Calculated properties

[DFT (r2SCAN)] Cu₂NiO₄Si (space group P2/m): volume = 10 Å³/atom
[hybrid DFT (HSE06)] MnTe (space group P4₂/mnm) (remark: not the ground state): volume = 35 Å³/atom [observed: MnTe (P63/mmc): volume 25.70 Å³/atom (300 K, diffraction)]
[MACE-MPA-0 (machine-learned potential)] Na2ScSbSe4 (space group P2/m): volume = 25 Å³/atom
[DFT (r2SCAN)] AuSnY (space group P6₃mc): volume = 24 Å³/atom [observed: volume 22.87 Å³/atom (diffraction)]
[hybrid DFT (HSE06)] GaSb₃SnZn (space group Imm2): volume = 31 Å³/atom
[r2SCAN-L] CaSc₃ (space group P6̄m2): volume = 28 Å³/atom
[AM05] C₄CsN₃ (space group P1̄): volume = 25 Å³/atom
[DFT (r2SCAN)] Cd4ZnS3Se2 (space group R3m): volume = 25 Å³/atom
[DFT-LDA] ordered In₀.₂Ga₀.₄Al₀.₄P₀.₆Sb₀.₄ (space group Cm): volume = 24 Å³/atom
[PET-OMAD-S (machine-learned potential)] pyrite-type CdO₂, -3.6% biaxial strain in the (110) plane: volume = 12 Å³/atom
[PET-OMat-S (machine-learned potential)] PbSe₄Sr₃ (space group Pmmm): volume = 31 Å³/atom
[MS-PBEl] AlCoCuNi (space group Pmmm): volume = 11 Å³/atom